Compound  Symmetry  Method  Cell volume per atom [Å3/atom]  observed
hcp In  P63/mmc  DFT (LDA)  25.0  In (I4/mmm): volume = 26.14 Å³/atom (diffraction)